Simulation summary

We ran PBEsol on LiGaSiO4 (space group C2/m) and found that its volume is 9.5 Å³ per atom. As measured, LiGaSiO4 (R3) has a volume of 11.64 Å³/atom (diffraction).
When In6P5As (space group C222) is calculated with PBEsol, the theoretical band gap is 0.40 eV.
When perovskite InCrO3 is calculated with PBE+U, the largest spin moment on one atom is 2.910 μB. When InCrO3 (Pnma) is measured, the ordered moment is 2.5 μB (for Cr, 1.5 K, neutron powder diffraction).
When CsTlF2 (space group P4/mmm) is calculated with PBE, the volume is 25.8 Å³ per atom.